DFT results

Crystal	Symmetry	experimental value	Method	Volume [Å³ per atom]
CaLu2O4	Pnma, No. 62	volume = 13.29 Å³/atom (diffraction)	r2SCAN	13.1
Zr6PtPb	F4_132, No. 210	-	r2SCAN	21.5
PtWO4	Pnma, No. 62	-	r2SCAN+U	17.5
KSrSbO3	P213	-	r2SCAN	21.0
NaSb	P21/c	volume = 29.80 Å³/atom (diffraction)	r2SCAN+rVV10	29.1
Sc3NbAs4	P63/mmc	-	PBEsol	19.0
TaVMo2	Fm-3m	-	r2SCAN	15.5
Nb2VMoSe6	P6_3/mcm, No. 193	-	r2SCAN	20.6